Calculated properties

crystal; space group; system; expt.; method; remark; result
monoclinic ordered Sn0.25Si0.25Ge0.5; Pm; -; -; DFT (LDA); -; density of states within about 0.4 eV of the Fermi energy 0.064 states/eV per atom
trigonal lithium niobate; -; Cd on the Li site, 25% Cd-doped; undoped LiNbO3 (R3c): band gap = 4.19 eV (ultraviolet reflectivity); DFT-PBE; -; "theoretical largest gap near E_F 2.687 eV; theoretical gap between the highest occupied and lowest unoccupied levels 0.000 eV"
trigonal ordered Al0.75In0.25N; P3m1; -; -; PET-MAD-S 1.6 (machine-learned potential); -; ΔH_f -1.18 eV/atom
orthorhombic CaZrO3 (calcium zirconate); Imma; -; CaZrO3 (Pm-3m): volume = 12.99 Å³/atom (diffraction); DFT-PBE; -; average volume per atom 13.4 Å³ per atom
rhombohedral ordered Cd0.75Hg0.25Se0.25Te0.75 (11-20) surface; R3m; d_slab = 4.5 Å; -; DFT-PBE; -; conduction band minimum below the vacuum level 3.18 eV
NbMo2; P-3m1; neutral Mo vacancy, 27-atom cell; -; DFT-PBEsol; -; density of states within about 0.4 eV of the Fermi energy 0.714 states/eV per atom
monoclinic ordered HgS0.5Se0.5; Cm; -; -; Stillinger-Weber (force field); -; average volume per atom 26.6 Å³ per atom
tetragonal Ni2B (dinickel boride); I4/mcm; (101) face, d_slab = 8.1 Å; -; DFT-PBE; -; work function 4.83 eV
cubic boron phosphide (110) surface; -; d_slab = 9.6 Å; BP (F-43m): smallest direct gap = 4.25 eV (film, photo- and electroreflectance); HSE06@PBE; -; theoretical direct band gap 2.387 eV
orthorhombic FeSeS (100) surface; Pmn21; d_slab = 3.5 Å; -; DFT-PBE; doubtful: it includes the strain energy of another functional's geometry; E_surf 0.74 J/m^2
wurtzite BeO; P63mc; (11-20) surface, 10.8 Å film; -; PW91; doubtful: it includes the strain energy of another functional's geometry; E_surf 1.41 J/m^2
orthorhombic CuNiO4; Imma; -; -; CHGNet 0.3.0 (machine-learned potential); -; average volume per atom 11.3 Å³ per atom